* SrPd₂As₂ (space group P4/nmm): optB86b-vdW calculated bandgap 0.00 eV; vs experiment: SrPd2As2 (I4/mmm): band gap 0 eV (a metal, no gap)
* chalcopyrite AgInS2 (space group I-42d): DFT (LDA) calculated bandgap 0.34 eV; vs experiment: band gap 1.9 eV (chalcopyrite, direct, at unspecified low temperature, electroreflectance)
* W3MoTe7Se (space group Pm): HSEsol calculated bandgap 0.00 eV
* Li₂TaNbO₆ (space group R3̄): DFT-PBEsol calculated bandgap 2.86 eV
* Cs₂PdF₆ (space group Fm3̄m): DFT-PBEsol calculated bandgap 2.26 eV
* Cs₂HgS₂ (space group Pbam): DFT-HSE06 calculated bandgap 3.32 eV
* α-Ga₂O₃ (space group R3̄c): DFT-PBEsol calculated bandgap 2.67 eV; vs experiment: band gap 5.1 eV (α, corundum)
* Bi₂SbAsS₃Te₃, two-dimensional crystal: DFT (LDA) calculated bandgap 0.80 eV
* ScCu2InO4 (space group C2/m), (010) surface, 8.1 Å film: DFT-HSE06 calculated bandgap 1.94 eV
* Zn₄TeSeS₂ (space group P4̄2m): SCAN calculated bandgap 1.60 eV
* Ta₂O₅ (space group Cmmm), (010)-oriented surface, 19.7 Å film: HSE06@PBE calculated bandgap 2.91 eV; vs experiment: bulk Ta2O5 (phase not stated): band gap 3.9 eV
* Ti₂CN (space group P3̄m1), (101̄0)-oriented surface, 10.4 Å film: AM05 calculated bandgap 0.00 eV
* SiO₂ (space group I4̄), (110)-oriented surface, 6.3 Å film: DFT-PBE calculated bandgap 3.48 eV; vs experiment: bulk SiO2 (amorphous, fused silica): band gap 9.0 eV (298 K)
* Sr₂HfZrO₆ (space group I4/m), (100)-oriented surface, 5.7 Å film: HSE06@PBE calculated bandgap 5.09 eV
* BP (space group P6₃/mmc), two-dimensional crystal, 5 layers: HSEsol calculated bandgap 0.30 eV; vs experiment: bulk BP (F-43m): band gap 2.0 eV (300 K)
* IrPt₃ (space group P4/mmm), (110)-oriented surface, 5.9 Å film: DFT-PBE calculated bandgap 0.00 eV
* SnSiO₄ (space group Cmmm), (010)-oriented surface, 12.9 Å film: HSE06@PBE calculated bandgap 3.42 eV
* SrPd2Ge2 (space group I4/mmm), (100) surface, 4.4 Å film: DFT-PBEsol calculated bandgap 0.00 eV; vs experiment: bulk SrPd2Ge2 (ThCr2Si2 type, I4/mmm): band gap 0 eV (a metal, no gap)
* hexagonal GaTe, two-dimensional crystal, 2 layers: PBE+D3 calculated bandgap 0.76 eV; vs experiment: GaTe (P63/mmc): smallest direct gap 1.45 eV (film, optical transmission)
* Sr₂ZnS₃ (space group Pnma): GLLB-SC calculated bandgap 4.24 eV
* Sc3AlN4 (space group R-3m), (11-20) surface, 4.7 Å film: PW91 (remark: doubtful: the gap is so narrow that the bands may be crossed or inverted) calculated bandgap 0.07 eV
* Al2PAs (space group Pmn21), (110) surface, 6.8 Å film: DFT-PBEsol calculated bandgap 1.62 eV
* NiCuAl₂ (space group P4/mmm), (110)-oriented surface, 8.3 Å film: DFT (LDA) calculated bandgap 0.00 eV
* MgSiTe₃ (space group R3m), two-dimensional crystal, 3 layers: DFT (LDA) calculated bandgap 0.00 eV